First-principles data

## rock-salt TaC in Fm-3m, (001) surface, 6.7 Å film
r2SCAN results
vacuum work function: 3.5 eV
observed: work function 4.3 eV ((001) face, experiment quoted from Aizawa)

## (1 1 0) Al4PdY5 surface in P4/mmm, no. 123, thickness t = 10.0 Å
vdW-DF2 results
vacuum work function: 3.7 eV

## (1 1 0) RhBa2 surface in P42/mnm, no. 136, thickness t = 10.1 Å
r2SCAN+SOC results
vacuum work function: 2.1 eV

## (1 0 0) LaCa5N4 surface in C2/m, no. 12, thickness t = 22.7 Å
HSEsol results
vacuum work function: 3.1 eV

## (3 1 1) Cu3Au-type InPt3 surface, thickness t = 4.8 Å
PBEsol results
vacuum work function: 4.9 eV

## (11-20) Sn6Cu5Au surface in P-31m, no. 162, thickness t = 7.2 Å
PBEsol results
vacuum work function: 4.3 eV

## Zr2TaSnSe8, neutral Ta-on-Zr antisite (site 1 of 2) in a sheet, 36-atom cell
r2SCAN+SOC results
vacuum work function: 5.4 eV

## (11-20) AuNb4SiC2 surface in P-6m2, no. 187, thickness t = 7.9 Å
PBEsol results
vacuum work function: 4.0 eV

## Ga4In2Te5Se, iodine on the tellurium site (I_Te) (site 3 of 5) in a sheet, 1 out of 15
LDA results
remark: doubtful
vacuum work function: 3.7 eV

## (1 1 0) ZnAg4Au5 surface in P4/mmm, no. 123, thickness t = 8.1 Å
PBEsol results
vacuum work function: 4.6 eV

## HRhS2, arsenic on the sulfur site (As_S) (4-fold site) in a sheet, 1 out of 16
LDA results
remark: doubtful
vacuum work function: 5.5 eV

## (1 1 0) In5TiZr4 surface in P4/mmm, no. 123, thickness t = 6.5 Å
PBEsol results
vacuum work function: 4.0 eV

## Ta4AlSi in I422, (100) surface, 12.4 Å film
PBEsol results
vacuum work function: 3.9 eV

## (1 0 0) Cu2AgMg surface in I-4m2, no. 119, thickness t = 5.8 Å
MGGAC results
remark: doubtful
vacuum work function: 4.2 eV

## (1 0 0) Co2YGe2 surface in P4/nmm, no. 129, thickness t = 6.0 Å
HSEsol results
vacuum work function: 4.1 eV

## (1 0 0) Cu4Pt3 surface in C2/m, no. 12, thickness t = 10.4 Å
r2SCAN results
vacuum work function: 4.8 eV

## W8Nb, film with its surfaces parallel to the (100) planes, roughly 10 angstroms thick
r2SCAN results
vacuum work function: 4.4 eV

## (1 1 0) ZnNiY2 surface in P4/mmm, no. 123, thickness t = 7.2 Å
LDA results
vacuum work function: 3.6 eV

## PdAu2Sn2 in C2/c, (001) surface, 9.8 Å film
PBEsol results
vacuum work function: 4.5 eV

## (1 0 0) Cu3Au surface in I4/mmm, no. 139, thickness t = 7.4 Å
r2SCAN results
vacuum work function: 4.6 eV

## Pd8SbTe2, film with its surfaces parallel to the (100) planes, approximately 7 Å thick, indexed in the ordered unit cell, with S on the outermost Te sites
PBEsol results
vacuum work function: 4.9 eV

## Sr2Ni3, (110) film, about 9 Å thick, with La for the outermost Sr
r2SCAN results
vacuum work function: 3.0 eV

## AuMg2Ba, film with its surfaces parallel to the (001) planes, approximately 13 Å thick, indexed in the ordered unit cell, with Cd on the outermost Mg sites
PBEsol results
vacuum work function: 3.5 eV

## (1 0 0) FeRuLaSi2 surface in I-4m2, no. 119, thickness t = 8.2 Å
MGGAC results
vacuum work function: 4.0 eV